Computed values

a TiMo₂NbC₄(010) slab (C2/m, monoclinic) (7.7 Å slab) was studied in vdW-DF3-opt2 (remark: doubtful: it includes the strain energy of another functional's geometry), where its surface energy equals 3.34 J/m2.

Experiment gives undoped CuGeO3 (Pmma) an optical gap of 3.5 eV (roughly, at an unstated temperature, from the absorption edge). Cr substituting for Ge in orthorhombic CuGeO3 (Pmma) (1 in 6) was studied in DFT (r2SCAN) (remark: not the ground state), where its calculated widest gap near the Fermi level equals 0.577 eV and its calculated gap between filled and empty levels equals 0.577 eV.